Simulation summary

r2SCAN meta-GGA gives rhombohedral Al5PAs4 (#166) (uniaxial [0001] strain of +1.2%) a cell volume per atom of 18 Å^3/atom. DFT (PBEsol) predicts that trigonal Zn3Hg2Cd3S8 (#156) has a cell volume per atom of 23 Å^3/atom. In experiments on AlAsO4 (P3121), the volume is 13.61 Å³/atom (173 K, diffraction). DFT (PBEsol) predicts that orthorhombic aluminum arsenate (AlAsO4) (#20) has a cell volume per atom of 15 Å^3/atom. r2SCAN+rVV10 gives trigonal Mo2VSe2Te4 (#156) a cell volume per atom of 25 Å^3/atom. r2SCAN meta-GGA predicts that hexagonal InCuAg (#187) (at 6 GPa) has a cell volume per atom of 16 Å^3/atom. As measured, unstrained CdAl2Se4 (I-4) has a volume of 25.20 Å³/atom (diffraction). r2SCAN meta-GGA gives defect chalcopyrite CdAl2Se4 (I-4) (-0.8% biaxial strain in the (001) plane) a cell volume per atom of 26 Å^3/atom. PET-OMat-S (machine-learned potential) predicts that tetragonal Ni3Pt4Mo (#139) (at 3 GPa) has a cell volume per atom of 14 Å^3/atom. DFT (PBEsol) predicts that rhombohedral FeInZn3O6 (#160) has a cell volume per atom of 12 Å^3/atom.